Ba2ZnSe3 (space group Pnma) was studied in Boltzmann equation in r2SCAN+rVV10, where its relative coherence contribution to the lattice thermal conductivity at 300 K (BTE, r2SCAN) equals 9.93 %, its highest-to-lowest directional ratio of lattice thermal conductivity κl at 300 K obtained by solving the BTE with r2SCAN force constants equals 1.79, its minimum principal component of κph(300 K) from the BTE at the r²SCAN level equals 1.20 W/m·K, its mean fractional phonon linewidth at T = 300 K from r²SCAN Boltzmann transport calculations equals 1.72 % and its directionally averaged lattice thermal conductivity κL at 300 K from the r2SCAN phonon BTE equals 1.52 W/m·K.

Within r2SCAN+U, HfMoO4 (space group I4_1/amd) is found to have a G-modulus of 145 GPa and an elastic modulus (E) of 371 GPa.

Within r2SCAN+rVV10, (H3O)2TiF6 (space group P321) is found to have an average volume per atom of 9.1 Å^3/atom.

Within HSE06 with spin-orbit coupling, Pt2InSe3 (space group P-3m1) is found to have a topologically nontrivial band gap calculated with HSE06 of 0.00 eV.

InGa3Se4 (space group P6_3mc) was studied in Boltzmann equation in r2SCAN+rVV10, where its relative coherence contribution to the lattice thermal conductivity at 300 K (BTE, r2SCAN) equals 0.00 %, its highest-to-lowest directional ratio of lattice thermal conductivity κl at 300 K obtained by solving the BTE with r2SCAN force constants equals 23.84, its minimum principal component of κph(300 K) from the BTE at the r²SCAN level equals 0.69 W/m·K, its mean fractional phonon linewidth at T = 300 K from r²SCAN Boltzmann transport calculations equals 0.80 % and its directionally averaged lattice thermal conductivity κL at 300 K from the r2SCAN phonon BTE equals 11.25 W/m·K.

Li2PtO2 (space group Immm) was studied in derived from AMSET without the carriers' screening of phonons (r2SCAN's bands fitted to HSE06's, with spin-orbit coupling), and from the phonons' Boltzmann equation (r2SCAN), where its dimensionless figure of merit at 600 K, optimized over hole concentration, with the phonon thermal conductivity scaled from 300 K equals 0.053.

Within the Boltzmann equation for a metal (r2SCAN, scaled by Ziman's formula, with PBEsol's spin-orbit correction), Sr3Ta4O12 (space group Im-3) is found to have a r2SCAN Ziman electron-phonon resistivity at 77 K, SOC-corrected where applicable of 1.08 micro-ohm cm.

A (1 0 0) slab of RaAg2GeS4 (space group I222) was studied in r2SCAN+rVV10, where its ionization potential (IP) equals 5.13 eV.

Within r2SCAN, Ta5Ge3 (space group I4/mcm) is found to have an Ep,mid/Ep,max of the three principal plasma energies of 1, a solar absorptance of a flat surface of 44 %, a visible light transmission (VLT) at 10 nm film thickness of 25 %, a negative of the ratio of the real to the imaginary part of the permittivity at 250 nm of 0.00, a power reflection coefficient at 250 nm of 46 % and a difference in %R between polarizations (λ = 250 nm) of 0 points.

Tb2PtCu (space group P21/m) was studied in r2SCAN, where its ħω_p (r²SCAN) equals 3.89 eV, its r2SCAN resistivity of a square wire of width 8 nm at 300 K equals 32.0 micro-ohm cm, its ρph(77 K) from Ziman's formula with r2SCAN equals 5.42 micro-ohm cm, its Drude momentum relaxation time at T = 300 K calculated with r²SCAN equals 12.3 fs, its r2SCAN phonon-limited TCR at 300 K equals 0.345 % per K and its electrical resistivity anisotropy ratio (max/min) equals 2.16.

Mg2InPN4 (space group Pmn2_1) was studied in HSE06+D3, where its calculated smallest direct gap equals 3.49 eV, its ρ_calc equals 4.51 g cm⁻³ and its energy relative to competing phases equals 9 meV atom⁻¹.

CaTaN2 (space group R-3m) was studied in r2SCAN, where its logarithmic average phonon frequency ω_log in r2SCAN equals 18.0 meV, its clean-limit London penetration depth (r2SCAN) equals 55 nm, its ξ_clean (r²SCAN) equals 22 nm, its r2SCAN superconducting gap anisotropy on the Fermi surface equals 26 % and its λep⟨(ħω)²⟩ with the r²SCAN functional equals 1296 meV².

alpha-zinc diphosphide was studied in r2SCAN+rVV10, where its ρ_calc equals 3.62 g cm⁻³, its energy relative to competing phases equals -107 meV atom⁻¹ and its E_coh per atom equals 3.24 eV per atom. Experimentally, it has a density of 3.51 g/cm³ (tetragonal).

Within r2SCAN, Cu2SiS3 (space group Cmc21) is found to have an ε_elec from r2SCAN of 7.82.

Within PBE0, HfSnO4 (space group Cmmm) is found to have a calculated band gap of 4.90 eV.

Within r2SCAN, YNiB4 (space group I4/mmm) is found to have a photon-energy span of the hyperbolic band of 0.00 eV, a C* value in CIELAB colour space of 6, a lightness L* of 74, a red–green coordinate a* of 1, a CIELAB b* of 5.6 and a lowest plasma energy ħω_p over all polarisations of 2.73 eV.

Within r2SCAN, Ba3Hf2O7 (space group I4/mmm) is found to have an average volume per atom of 15.8 Å^3/atom.

rammelsbergite (nickel diarsenide) (space group Pnnm) was studied in r2SCAN, where its formation energy equals -0.28 eV per atom.

Within r2SCAN, from the optical spectrum, ErCdGa (space group P-62m) is found to have a Drude plasma energy ħω_p of 1.79 eV.

NaGaTe2 (space group I4/mcm) was studied in r2SCAN+rVV10, where its G-modulus equals 11 GPa and its elastic modulus (E) equals 28 GPa.

Within a learned potential, Sn4Se4Br (space group I4/m) is found to have a relative energy of the lowest competing CSP structure (this crystal = 0, both MLIP-relaxed) of 2 meV atom⁻¹.

Within r2SCAN, calcium difluoride (CaF2) (space group Pnma) is found to have a lattice contribution to the thermal conductivity along a at 300 K (Boltzmann transport, r2SCAN functional) of 2.86 W/m·K, a b-axis lattice thermal conductivity at 300 K from the Boltzmann transport equation with r2SCAN of 2.92 W/m·K, a c-axis phonon thermal conductivity κph at T = 300 K (Boltzmann transport equation, r²SCAN meta-GGA) of 2.72 W/m·K, a phonon MFP at 50% of cumulative κL at 300 K from the Boltzmann transport equation with r2SCAN of 4.0 nm, an average LTC at 300 K excluding isotope scattering, from r2SCAN Boltzmann transport calculations of 2.84 W/m·K and a proportion of heat-carrying phonon scattering due to four-phonon interactions in an r2SCAN BTE calculation at 300 K of 15.7 %. Experimentally, CaF2 (Fm-3m) has a thermal conductivity of 10 W/(m K) (295 K). Experimentally, CaF2 (fluorite, Fm-3m) has a thermal conductivity of 9.7 W/(m K) (300 K).

Within r2SCANh, Pb3Mg3(TeO6)(PO4)2 (space group P321) is found to have a high-frequency relative permittivity of 3.31, a frequency of the lowest-lying optic mode at the zone centre of 31 1/cm and a maximum zone-center phonon frequency with LO-TO splitting of 1123 1/cm.

A (1 1 1) slab of VCo (space group Fd-3m) was studied in r2SCAN, where its surface energy equals 2.52 J/m².

dibarium trisilicate (Ba2Si3O8) (space group P2_1/c) was studied in r2SCAN+rVV10, where its G-modulus equals 35 GPa and its elastic modulus (E) equals 89 GPa.

Within r2SCAN, Zr5Pb3O (space group P63/mcm) is found to have a net magnetic moment μ of 0.00 μB/atom.

FeSb2O6 (space group P4_2/mnm) was studied in HSE06, where its calculated smallest direct gap equals 0.46 eV, its ρ_calc equals 6.41 g cm⁻³ and its energy relative to competing phases equals -7 meV atom⁻¹.

Within Boltzmann equation in the hybrid HSE06, CuMgP2O7 (space group P2_1/c) (temperature: 300) is found to have an average fractional linewidth Γ/ω at T = 300 K from the HSE06 phonon BTE of 2.10 % and a proportion of lattice thermal conductivity due to interband phonon tunnelling at 300 K (Boltzmann transport, HSE06) of 18.28 %.

Tl2Sb3Te6 (space group C2/m) was studied in r2SCAN+rVV10, where its unscreened plasma frequency along a equals 2.42 eV, its plasma energy along the b direction equals 2.77 eV, its unscreened plasma frequency along c equals 2.53 eV and its largest principal value of the plasma frequency tensor equals 2.77 eV.

Within r2SCAN, Nb2Ru6B (space group Fm-3m) is found to have an incompressibility of 290 GPa.

Within HSE06, Zr6CI12 (space group R-3) is found to have a calculated band gap of 0.65 eV.

Within HSE06, Sc3MoN4 (space group P2/c) is found to have a κ-weighted median phonon MFP (HSE06, BTE, 300 K) of 25.0 nm and a 4ph share of the total scattering rate of heat-carrying phonons at 300 K (HSE06 phonon BTE) of 11.2 %.